Simulation summary

Compound & Space group & System & Theory & Remark & Result & measured \\
\hline
scheelite-type YVO4 & I41/a & -3% biaxial strain in the (100) plane & rev-vdW-DF2 & - & volume 11.5 Å³/atom & unstrained YVO4 (I41/amd): volume 13.28 Å³/atom (diffraction) \\
V$_{2}$MoZn & P4/nmm, no. 129 & - & MACE-MPA-0 (machine-learned potential) & - & lowest optical phonon at the zone centre (negative if imaginary) 56.94 cm⁻¹ & - \\
ScInO$_{3}$ & Pnma, no. 62 & - & SevenNet-0+D3(BJ) (machine-learned potential) & - & formation energy -2.56 eV/atom & - \\
ScNbMoGa & P4mm & +1% biaxial strain in the (110) plane & GGA-PBEsol & - & volume 17.3 Å³/atom & - \\
PNO & Cc, no. 9 & +1% biaxial strain parallel to (001) & HSE06+BSE & - & binding energy of the lowest direct exciton 1.531 eV; energy of the lowest bright exciton 5.894 eV; refractive index at 589 nm with excitons 1.866 & - \\
Ti$_{2}$IrCu$_{5}$ & C222, no. 21 & - & TM & - & formation energy -0.20 eV/atom & - \\
ScRhZn2 & I4/mmm & on the lattice of ScRhCu2 & HSE & - & theoretical band gap 0.00 eV & - \\
4H-SnS$_{2}$ & - & +1% biaxial strain parallel to (0001) & PET-MAD-S 1.6+D3(BJ) (machine-learned potential) & - & volume 23.2 Å³/atom & - \\
CoNiAgIr & Pmm2 & - & GGA-PBEsol & - & theoretical band gap 0.00 eV & - \\
CsRb$_{2}$At$_{3}$ & P-3m1, no. 164 & +1% biaxial strain parallel to (0001), zero out-of-plane strain & HSE & - & theoretical smallest direct gap 3.894 eV & - \\
Rb$_{2}$HgBi & Cmcm, no. 63 & - & GGA-PBEsol & - & bulk modulus 11 GPa & - \\
MoAlB$_{4}$ & P6/mmm, no. 191 & - & r²SCAN & without LO-TO splitting & highest zone-center phonon 909 cm-1 & - \\
V$_{5}$Si & Cmmm, no. 65 & at 4.5 GPa & HISS & - & volume 12.5 Å³/atom & - \\
Ga4Te3Se & Pm & +3% shear strain between [100] and [010] & rVV10 & - & energy relative to the unstrained cell 2.157 meV/atom; shear stress 0.763 GPa & - \\
NiZnF$_{4}$ & I-4, no. 82 & - & GGA-PBEsol & doubtful & lowest optical phonon at the zone centre (negative if imaginary) -1103 cm⁻¹ & - \\
Fe$_{7}$Ga & I4/mmm, no. 139 & - & r²SCAN & - & magnetic moment 2.23 μB/atom & - \\